First-principles data

OsF6 (R-3)
functional: PBEsol+SOC
maximum local spin moment: 1.210 μ_B
largest single-atom μ_orb (magnitude): 0.484 μ_B

La2Cu2Au3 (C2/m)
functional: vdW-DF2
density of states within about 0.2 eV of the Fermi energy: 0.616 states/eV per atom

Na3RuF7 (Cm)
functional: HSE
remark: doubtful: it includes the strain energy of another functional's geometry
enthalpy of formation: -2.46 eV per atom

La2NiLiGe4 (Amm2)
functional: GGA-PBEsol
density of states within about 0.2 eV of the Fermi energy: 0.347 states/eV per atom

Cd2Zn3Ga3 (R32), +1% biaxial strain in the (0001) plane
functional: GGA-PBEsol
avg. in-plane stress (+ = tension): 0.278 GPa

Cd3Ag2Zn2P4 (P-3m1)
functional: vdW-DF-cx
remark: doubtful: it includes the strain energy of another functional's geometry
enthalpy of formation: 0.09 eV per atom

YTaO4 (P2_1)
functional: GGA-PBEsol
enthalpy of formation: -3.31 eV per atom
experiment: YTaO4 (M' monoclinic, P2/c): formation enthalpy = -2067 kJ/mol (powder, 298 K, oxide melt solution calorimetry with literature oxide enthalpies)

Y2TaNbSi2 (P-4m2)
functional: HSE
density of states within about 0.2 eV of the Fermi energy: 0.894 states/eV per atom

Ca6CrSO7 (F-43m)
functional: GGA-PBEsol
remark: without LO-TO splitting
highest Γ-point phonon frequency: 510 cm⁻¹

Sc2O3 (P-3m1)
functional: GGA-PBEsol
V/N: 10.9 A^3/atom
experiment: Sc2O3 (Ia-3): volume = 11.89 Å³/atom (296 K, diffraction)

PuI3, sheet
functional: GGA-PBEsol
remark: doubtful
work function Φ: 5.17 eV

GaAlPAs (Pmm2)
functional: SevenNet-l3i5+D3(BJ) (machine-learned potential)
V/N: 21.4 A^3/atom

GaAlSbAs (Pmm2)
functional: TASK
computed Eg (direct): 1.196 eV

In3Sc2N5 (C2/m)
functional: GGA-PBEsol
mh* (harmonic average over directions): 0.439 m0

Fe2B (I4/mcm), (001)-plane biaxial strain: +1.2%
functional: GGA-PBEsol
density of states within about 0.2 eV of the Fermi energy: 0.837 states/eV per atom
spin polarisation near the Fermi level: -10.74 %
maximum local spin moment: 1.734 μ_B
magnetocrystalline anisotropy energy E_MCA (positive favors an easy axis): 0.018 meV per atom
uniaxial magnetocrystalline anisotropy constant Ku (positive for easy axis): 0.325 MJ/m³
μ_orb of the most magnetic element: 0.040 μ_B
experiment: unstrained Fe2B (tetragonal CuAl2-type, I4/mcm): ordered moment = 1.9 μB (for Fe); unstrained Fe2B (tetragonal, I4/mcm): magnetic anisotropy constant = -0.43 MJ/m³ (293 K)

Xe (Fm-3m), initially R-3m
functional: HSE06+D3
computed band gap Eg: 7.38 eV
experiment: Xe (solid, Fm-3m): band gap = 9.27 eV